Computed values

Calculations on the rhodium platinum boride Rh3Pt6B (P31m, #157) with r2SCAN meta-GGA yield a net magnetic moment μ of 0.44 μ_B/atom.

As measured, MnF2 (Pbcn) has a density of 3.99 g/cm³ (orthorhombic high-pressure phase (II), X-ray density, X-ray diffraction). Calculations on α-PbO2-type MnF2 with r2SCAN+U yield a calculated density of 3.98 g/cm3 and a signed distance to the hull of all other phases (positive above) of -210 meV/atom.

Calculations on the nickel palladium sulfide NiPdS2 (Pm, #6) with DFT (PBE) yield a calculated density of 5.86 g/cm3, a signed distance to the hull of all other phases (positive above) of 13 meV/atom, a cohesive energy (E_coh) of 4.02 eV per atom and a DOS(E_F) of 0.05 per eV per atom.

Calculations on Ta4NiSi (P4/mcc) with r2SCAN meta-GGA yield a calculated density of 14.23 g/cm3, a cohesive energy (E_coh) of 7.30 eV per atom and a DOS(E_F) of 0.69 per eV per atom.

Calculations on the calcium gold arsenide Ca2AuAs (R-3m, #166) with r2SCAN+rVV10 yield an E_f of -1.02 eV per atom.

With DFT (PBEsol), we obtain for the rubidium potassium vanadium chloride Rb2KVCl5 (P4/mmm, #123) a calculated direct gap E_g^dir of 1.01 eV.

With r2SCAN meta-GGA, we obtain for KBa3Ag4O8 (I4/mmm) a cell volume per atom of 16.5 Å^3/atom.

With DFT (PBE), we obtain for Dy2O2ICl (Cmcm) a calculated density of 5.56 g/cm3 and a signed distance to the hull of all other phases (positive above) of 17 meV/atom.

Experimentally, CsNO2 (cubic, Pm-3m) has a density of 3.5 g/cm³. Calculations on CsNO2 (Cmcm, #63) with r2SCAN+rVV10 yield a calculated density of 3.79 g/cm3, a signed distance to the hull of all other phases (positive above) of 12 meV/atom and a cohesive energy (E_coh) of 3.86 eV per atom.

Calculations on the barium copper thorium telluride BaCu2ThTe4 (C2/m, #12) (element: Cu) with PBEsol, harmonic yield a lowest non-acoustic phonon frequency at Γ using the PBEsol functional (negative values denote imaginary modes) of 33 cm⁻¹, a highest zone-centre vibrational frequency in PBEsol neglecting LO–TO splitting of 167 cm⁻¹, a min ω_ph(q) over cell-doubling q (PBEsol, < 0 if imaginary) of 12 cm⁻¹, a largest imaginary phonon frequency from PBEsol (shown as negative, 0 if none) of 0 cm⁻¹, a PBEsol highest phonon frequency ω_max of 174 cm⁻¹ and a mean vibrational frequency calculated with the PBEsol functional of 99 cm⁻¹.

With r2SCAN meta-GGA, we obtain for the radium nitride RaN6 (P-1, #2) a calculated E_gap of 0.00 eV.

Calculations on Ba3AsAt3 (Pmmm, #47) with HSE06 hybrid DFT yield a calculated E_gap of 1.80 eV.

In experiments on Sb2O3 (Pccn), the bulk modulus is 27 GPa (powder, high-pressure X-ray diffraction). With r2SCAN+rVV10, we obtain for Sb2O3 (Pccn, #56) a bulk elastic modulus of 33 GPa.

With r2SCAN+U, we obtain for the cesium iron bromide Cs2FeBr6 (Fm-3m, #225) an E_f of -1.21 eV per atom.

With r2SCAN+rVV10, we obtain for V2(PO4)N (Fdd2, #43) an E_f of -2.19 eV per atom.

Calculations on the vanadium beryllium boride V2BeB3 (P6_3/mmc, #194) with r2SCAN meta-GGA yield a calculated E_gap of 0.00 eV.

With r2SCAN meta-GGA, we obtain for the barium gallium tin hydride BaGaSnH (P3m1, #156) (element: H) an energy above hull (E_hull) of the H-free host framework of 9 meV/atom.

Calculations on the cesium silver iron fluoride CsAgFeF6 (P4/nmm, #129) with r2SCAN+U yield a net magnetic moment μ of 0.00 μ_B/atom.

With r2SCAN meta-GGA, we obtain for the sodium gold oxide Na3AuO (Pm-3m, #221) an E_f of -0.94 eV per atom.

Calculations on UPtAs (P3m1) with r2SCAN meta-GGA yield a −ΔE_rxn with H2O(s) of 1.80 eV per molecule.

Calculations on titanite (CaTiSiO5) (C2/c, #15) with G0W0 from r2SCAN yield a calculated E_g,dir − E_g (G0W0, no excitonic effects) of 0.09 eV.

With r2SCAN meta-GGA, we obtain for VMo3Si8 (P4/mmm) a max. atomic moment of 0.15 μ_B, a volume magnetization μ_0M of 0.02 T, an abs((N_↑ − N_↓)/(N_↑ + N_↓)) at E_F of 3 % and an energetic preference for ferromagnetism over the lowest-lying alternative ordering of 0.0 meV per magnetic atom.

With r2SCAN meta-GGA, we obtain for intermetallic Sc6MnBi2 (P-62m, #189) an E_f of -0.50 eV per atom.

Calculations on GdNi2Al3 (P6/mmm) with r2SCAN meta-GGA yield a calculated density of 6.21 g/cm3, a signed distance to the hull of all other phases (positive above) of -9 meV/atom, a cohesive energy (E_coh) of 4.67 eV per atom and a DOS(E_F) of 0.34 per eV per atom.